Calculated properties

Calculations on NaAsF6 [Fm-3m, #225] with DFT-PBE yield a volume of 17.3 Å3/atom. Calculations on Ga3AlN2P2 [Cmm2, #35] ((001)-plane biaxial strain: +2.4%) with DFT-PBE yield an energy difference ΔE with respect to the unstrained lattice of 9.242 meV/atom and an avg. in-plane stress (+ = tension) of 3.806 GPa. Calculations on ZnGeS2 [P4mm, #99] with rev-vdW-DF2 yield a D(E) averaged from about 0.2 eV below to about 0.2 eV above E_F of 0.157 states/eV per atom and a mean carrier speed at the Fermi energy of 5.002 10⁵ m/s. Experimentally, TaRu (Pm-3m) has a = 3.187 Å (diffraction). Experimentally, TaRu (L1_0, P4/mmm) has a density of 14.83 g/cm³. Calculations on CsCl-type TaRu with DFT-PBEsol yield a mass per unit volume of 15.11 g/cm^3, an avg. NN distance r_NN of 2.720 Å, a cell parameter a of 3.141 Å and an average Ta-site bond length (8 nearest neighbors) of 2.720 Å. Calculations on LiNO3 [R-3c] with SevenNet-0 (machine-learned potential) yield a volume of 10.1 Å3/atom. Calculations on Ta10Ge5Si [Fmm2, #42] ((001)-plane biaxial strain: +1.2%) with DFT-PBEsol yield a maximum distance from Ge to its first-shell neighbors of 3.020 Å and a strain perpendicular to the (001) plane of -0.888 %. With rSCAN, we obtain for TiCoSi [P-62m] (+1.5% uniaxial strain along [0001]) a D(E) averaged from about 0.2 eV below to about 0.2 eV above E_F of 0.626 states/eV per atom. In the lab, unstrained CaLa2S4 (Th3P4 type, I-43d) shows a density of 4.52 g/cm³ (X-ray). With DFT-PBEsol, we obtain for CaLa2S4 [I-42d] (-2% biaxial strain in the (001) plane) a cell parameter a of 8.376 Å, a cell parameter along the c axis of 8.713 Å, a mass per unit volume of 4.848 g/cm^3, an avg. NN distance r_NN of 2.811 Å, a distance from lanthanum to the closest atom in its first coordination shell of 2.842 Å and a maximum distance from La to its first-shell neighbors of 3.016 Å.